r2SCAN+rVV10 predicts that orthorhombic NdHf3S6 [Cmcm] has a minimum plasma frequency over polarization directions of 2.56 eV, an Ep,mid/Ep,max of the three principal plasma energies of 0.97, an α_sol (flat surface) of 59 %, a visible light transmission (VLT) at 10 nm film thickness of 70 %, a negative of the ratio of the real to the imaginary part of the permittivity at 633 nm of 0.00 and a R at 633 nm of 18 %.
r2SCANh gives monoclinic LiBiO2 [C2/c] a formation energy of -1.52 eV/atom.
phonons alone in PBEsol, with the spins held in order, at 300 K predicts that orthorhombic MnCoGe has a phonon-limited electrical resistivity at 300 K of 33.84 uOhm cm and an electron mean free path due to electron-phonon scattering at 300 K of 10.0 nm.
r2SCAN+rVV10 gives monoclinic Cs2ZnHfTe4 [C2/c] a cell volume per atom of 41.1 Å3/atom.
r2SCAN gives the (10-14) surface of Ba2PbSbO6 [R-3] a γ_surf of 0.69 J/m².
r2SCAN gives hexagonal Mg4HgSiB4 [P-6m2] a width of the spectral range with hyperbolic behavior of 0.12 eV, a C* value in CIELAB colour space of 6, a CIELAB L* of 84, an a* (CIE 1976 L*a*b*) of 4, a b* value of 5 and a minimum plasma frequency over polarization directions of 2.95 eV.
r2SCAN+rVV10 gives hexagonal IrCuSb [P63/mmc] a cell volume per atom of 15.7 Å3/atom.
r2SCAN predicts that orthorhombic Au2Be(111) surface [Pnnm] (remark: perhaps lowered by a distortion) has a γ_surf of 0.78 J/m².
Boltzmann equation in PET-OMat, on a structure that the potential relaxed and DFT didn't gives cubic Ca3Cr2Si3O12 [Ia-3d] (temperature: 600) (remark: without scattering by spins) a b-axis lattice thermal conductivity at 600 K (machine-learned interatomic potential, phonon BTE) of 4.17 W/mK and a κL,c(600 K) from MLIP + phonon BTE of 4.17 W/mK.
PBEsol gives Ti4Ta11 [C2/m] a formation energy of 0.04 eV/atom.
HSE06+D3 predicts that Na4SrBi2 [Fd-3m] has a calculated Eg^dir of 0.87 eV, a mass density of 4.88 g/cc and an energy above the convex hull of competing phases of 69 meV per atom.
r2SCAN+rVV10 gives cubic CsKI2 [Fd-3m] a formation energy of -1.72 eV/atom.
r2SCANh predicts that orthorhombic LaAgTi2O6 [Cmmm] has a high-frequency dielectric constant of 5.85, a minimum optical phonon frequency at q = 0 of 38 cm^-1 and a max. Gamma-point phonon frequency (incl. LO/TO splitting) of 841 cm^-1.
r2SCAN predicts that tetragonal AgZn3 [P-4m2] has a current spin polarization (I_maj − I_min)/(I_maj + I_min) of 0.00 %, a lowest intraband plasma frequency over all polarization directions of 5.14 eV, a free-carrier plasma frequency along the direction where it is highest of 5.85 eV, a ρλ product of 21.9 10⁻¹⁶ Ω m², a product of bulk resistivity and mean free path along the most favourable axis of 19.2 10⁻¹⁶ Ω m² and a (ρλ)_max (worst axis) of 23.5 10⁻¹⁶ Ω m².
strained cells' levels (r2SCAN, without spin-orbit coupling) gives trigonal Rb2BaPb2UO9 [P-3c1] (temperature: 900, bands: hse06, carriers: electrons, doping: 19) an electron DP constant of 6.4 eV.
r2SCAN predicts that monoclinic Ba4Pt5Cd [C2/m] has an α²F-weighted log-average phonon energy from r2SCAN of 7.4 meV and a twice the first moment of the Eliashberg function α²F(ω) of 11 meV².
PBEsol predicts that monoclinic MgW2O6 [P21/c] has a cell volume per atom of 11.0 Å3/atom.
G0W0 from r2SCAN gives rhombohedral In4Sn3 [R-3m] (start: r²SCAN) an excited-electron lifetime at 2 eV from one-shot GW of 12.2 fs, a hot-electron inelastic mean free path at 2 eV calculated with G0W0 of 16.5 nm, a hot-hole lifetime at 2 eV (G0W0) of 9.3 fs, an inelastic scattering length of holes at 2 eV in the G0W0 approximation of 10.8 nm and a hot-electron inelastic mean free path at 5 eV calculated with G0W0 of 2.9 nm.
r2SCAN, of the electrons alone, at long wavelengths predicts that Ba4HfTi3O12 [R3m] has an optical birefringence of 0.048 and a refraction index of 2.228.
r2SCAN gives hexagonal germanium dioxide (carriers: electrons, per-atom: 0.1) a SC transition temperature (r2SCAN, electron-doped, 0.1 e⁻/atom) of 13.2 K, a r2SCAN-based critical temperature for superconductivity in anisotropic theory under n-type doping of 0.1 electrons per atom of 13.6 K, an EPC constant λ at an n-type doping level of 0.1 electrons/atom (r2SCAN) of 1.13 and a r2SCAN logarithmically averaged phonon energy ħω_log with 0.1 added electrons per atom of 13.9 meV.
r2SCAN predicts that Y6BeI12 [R-3] has a formation energy of -1.40 eV/atom.
derived from AMSET without the carriers' screening of phonons (r2SCAN's bands fitted to HSE06's, with spin-orbit coupling), and from the phonons' Boltzmann equation (r2SCAN+rVV10) predicts that monoclinic Ag2Al2Te3S [C2] has a ZT_max (p-type, T = 600 K, κph scaled from 300 K) of 0.55.
full matrix elements in PBEsol, on HSE06's bands gives orthorhombic ZnBe3Se4 [Pmn21] (carriers: holes) a hole mobility μh (full matrix elements) of 160 cm²/Vs.
r2SCAN gives BeGeN2 [I-42d] a calculated Eg^dir of 3.85 eV. Experimentally, BeGeN2 (Pmc21) has a band gap of 4.9 eV (powder, diffuse reflectance).